{"formula": "Tl2TeO2F4", "sg": "C2/m", "xc": "HSE06+D3", "calculated Eg^dir [eV]": 4.76, "calculated E_gap with SO coupling [eV]": 4.58, "mass density [g cm⁻³]": 6.24, "energy relative to competing phases [meV/atom]": 3}
{"formula": "ScTi2Co3", "sg": "P4/mmm", "xc": "r2SCAN+rVV10", "E_f [eV atom⁻¹]": -0.39}
{"formula": "MnRh4", "sg": "I4/m", "xc": "r2SCAN", "magnetic moment per atom [μB/atom]": 0.00}
{"formula": "ScIn31O48", "sg": "R3", "xc": "r2SCANh", "calculated E_gap with SO coupling [eV]": 2.79, "mass density [g cm⁻³]": 7.21, "energy relative to competing phases [meV/atom]": 23}
{"formula": "B2 ScAg", "sg": "Pm-3m", "xc": "PBEsol", "mass density [g cm⁻³]": 6.56, "energy relative to competing phases [meV/atom]": -25, "DOS at the Fermi level [per eV per atom]": 0.76}
{"formula": "CoMn2Ti2S8", "sg": "C2/m", "xc": "r2SCAN", "magnetic moment per atom [μB/atom]": 0.69}
{"formula": "BaCuScSe3", "sg": "Cmcm", "case": "(011) surface", "xc": "r2SCAN+rVV10", "γ_surf [J/m²]": 0.64}
{"formula": "Ca16RhSi7O32", "sg": "Cm", "xc": "r2SCAN", "maximum local magnetic moment [μB]": 1.26, "saturation magnetisation μ_0M_s [T]": 0.05}
{"formula": "Ta3Ru5B2", "sg": "P4/mbm", "xc": "r2SCAN", "E_f [eV atom⁻¹]": -0.58}
{"formula": "Heusler Ni2NbGa", "sg": "Fm-3m", "xc": "r2SCAN+rVV10", "shear modulus μ [GPa]": 50, "E [GPa]": 140}
{"formula": "scheelite-type BaWO4", "sg": "I41/a", "xc": "HSE06, of the electrons alone, at long wavelengths", "optical birefringence": 0.002, "refractive index": 1.769, "measured": "refractive index 1.84"}
{"formula": "SrZnO2", "sg": "Pnma", "xc": "r2SCAN", "elongation of the Wulff shape": 1.01, "flatness of the equilibrium crystal habit": 1.01, "relative area of the most exposed facet family in the Wulff construction [%]": 38, "weighted surface energy of the Wulff shape [J/m²]": 0.93, "nanoparticle formation energy (size 5 nm) [eV atom⁻¹]": -2.217, "equilibrium morphology sphericity": 0.906}
{"formula": "PbMg2F6", "sg": "P-31m", "xc": "r2SCAN+rVV10", "magnetic moment per atom [μB/atom]": 0.00}
{"formula": "Hf7TiO16", "sg": "Fm-3m", "case": "compare: mixture", "xc": "RPBE", "RPBE equilibrium volume [Å³ per atom]": 11.08, "formation energy computed using the RPBE functional [eV atom⁻¹]": -3.072}
{"formula": "Y4BiS2", "sg": "Cmcm", "xc": "r2SCAN+rVV10", "shear modulus μ [GPa]": 40, "E [GPa]": 104}
{"formula": "Zr27AsTe26", "sg": "P-6m2", "xc": "r2SCAN", "B0 [GPa]": 101}
{"formula": "SrCaHf7O16", "sg": "R3", "case": "neutral vacancy on the oxygen sublattice", "xc": "r2SCAN", "change in net magnetic moment per vacancy [μB]": 0.00}
{"formula": "Fe7Co2(10-16) surface", "sg": "P-3m1", "xc": "r2SCAN", "γ_surf [J/m²]": 2.79}
{"formula": "zinc-blende AlP", "sg": "F-43m", "xc": "the study of doping limits (r2SCAN, against HSE06's band edges)", "E_CBM − E_pin for n-type doping [eV]": -1.05, "lowest Fermi level attainable by p-type doping, referenced to the VBM [eV]": -0.06}
{"formula": "YAlN2", "sg": "Pna21", "xc": "a search for surface states (r2SCAN)", "remark": "may differ on a face or cut of like energy", "calculated energy depth to which empty surface states extend into the bandgap [eV]": 0.20, "calculated energy by which filled surface states extend into the bandgap [eV]": 0.04, "calculated portion of the bandgap spanned by surface states [eV]": 0.24}
{"formula": "CaCuSn3", "sg": "Cmmm", "case": "(111) surface", "xc": "r2SCAN", "γ_surf [J/m²]": 0.61}
{"formula": "ramsdellite titanium dioxide", "sg": "Pnma", "xc": "HSE06", "calculated band gap Eg [eV]": 4.13, "measured": "TiO2 (phase not stated): band gap 3.0 eV (298 K)"}
{"formula": "NbNi6Te2", "sg": "I4mm", "xc": "r2SCAN", "E_f [eV atom⁻¹]": -0.18}
{"formula": "SrB2S4", "sg": "R-3", "xc": "r2SCAN+rVV10", "B0 [GPa]": 32}